DFT results

PbSnSSe in R3m, +1.6% biaxial strain in the (0001) plane / LAK (remark: doubtful: it relaxed to a cell whose proportions differ from the given one's by over 8%) / energy relative to the unstrained structure: 2.823 meV per atom / mean biaxial stress (tension positive): 0.935 GPa
HfCrO2 in P321 / CHGNet 0.3.0 (machine-learned potential) / lowest optical phonon frequency at Γ (imaginary shown as negative): -152.2 cm^-1
BaSnO2S in P4/mmm, tetragonal, at 6 gigapascals / GGA-PBEsol / volume per atom: 17 Å^3/atom
Ti2CN in Pmmn, orthorhombic, +0.8% [100] uniaxial strain / GGA-PBEsol / distance from nitrogen to the furthest atom in its first coordination sphere: 2.147 angstrom / strain averaged over the two transverse directions: -0.165 %
SnSi7 in P-43m, cubic, same cell size and shape as GeSi7 / GFN1-xTB (tight binding) / bulk modulus B0: 100 GPa
Hg2ZnTe3 in C2 / HSE06@PBE / theoretical energy gap: 1.2 eV
NiHgSn4 in P4/mmm, tetragonal, at 6 gigapascals / LDA / near-Fermi-level density of states (DOS, window half-width ≈ 0.2 eV): 0.543 states/eV per atom
Mo4SSe7 in P3m1, +1.6% biaxial strain in the (0001) plane / GFN1-xTB (tight binding) (remark: doubtful: it relaxed to a cell whose proportions differ from the given one's by over 8%) / theoretical energy gap: 0.4 eV
wurtzite HgTe in P63mc, hexagonal, biaxially strained by +2.4% in the (11-20) plane / r²SCAN / theoretical energy gap: 0.0 eV [experiment: unstrained HgTe (F-43m): band gap 0 eV (a semimetal, at an unstated temperature)]
ScAu2 in I4/mmm, tetragonal / GGA-PBE / basal-plane ρλ: 16.17 10⁻¹⁶ Ω m² / ρ0λ along c: 16.33 10⁻¹⁶ Ω m²
LiCuO2 in C2/m, monoclinic / GGA-PBE (remark: doubtful: it includes the strain energy of another functional's geometry) / formation energy from the elements: -1.1 eV per atom
YFeNi3B in P6/mmm, hexagonal / GGA-PBE / formation energy from the elements: -0.4 eV per atom
spinel CdAl2O4 / LAK (remark: doubtful: it includes the strain energy of another functional's geometry) / formation energy from the elements: -2.7 eV per atom [experiment: formation enthalpy -1917 kJ/mol, or -2.838 eV/atom (298 K, Kubaschewski's thermochemical tables)]
Hf2ZrSe4Te2 in C2/m, monoclinic, biaxially strained by +1.2% in the (100) plane / PBE+D3(BJ) / volume per atom: 26 Å^3/atom
AgInSTe in I212121, -2.25% uniaxial strain along [010] / PET-MAD-S 1.6 (machine-learned potential) / volume per atom: 29 Å^3/atom
In2GaAlN4 in I-4 / PW91 / theoretical minimum vertical band gap: 0.936 eV
Sn4SeTe3 in P4/mmm, tetragonal, biaxially strained by -4.5% in the (001) plane / GGA-PBEsol / energy relative to the unstrained structure: 64.63 meV per atom / mean biaxial stress (tension positive): -8.706 GPa
ScY3O6 in P-3m1 / GGA-PBE / electron effective mass: 0.50 m_e
Li2BaTa2O7 in I4/mmm, tetragonal, -1.5% [110] uniaxial strain / vdW-DF-cx / electron effective mass: 0.41 m_e
CoNi3B2 in C2, monoclinic / MACE-MPA-0 (machine-learned potential) / bulk modulus B0: 246 GPa
ReO3-type WO3, -3% [110] uniaxial strain / GW (G₀W₀@PBE) / theoretical energy gap: 1.0 eV [experiment: unstrained WO3 (phase not stated): band gap 2.7 eV (indirect, approximate)]
SnBiInTe4, two-dimensional (2D) nanosheet, biaxially strained in plane by +0.75% / LDA (remark: doubtful) / valence band maximum below the vacuum level: 5.1 eV
YScInAlO6 in R3, rhombohedral, +1.5% [1-100] uniaxial strain / HSE / theoretical minimum vertical band gap: 5.383 eV
TiRuNi2Si8 in P2/m, monoclinic, at 2 gigapascals / GGA-PBEsol / volume per atom: 14 Å^3/atom